First-principles data

formula	method	GH [GPa]	E_VRH [GPa]	stiffness matrix element C11 [GPa]	stiffness matrix element C12 [GPa]	stiffness matrix element C13 [GPa]	stiffness matrix element C33 [GPa]	experimental value
rutile SnO2	PET-OMAD-S (machine-learned potential)	46.96	129.7	186.7	185.9	136.5	387.4	shear modulus 101.7 GPa, Young's modulus 263 GPa (298 K), C11 261.7 GPa (single crystal), C12 177.2 GPa (cassiterite (rutile structure), 298 K), C13 155.5 GPa (single crystal), C33 449.6 GPa (cassiterite (rutile structure), 298 K)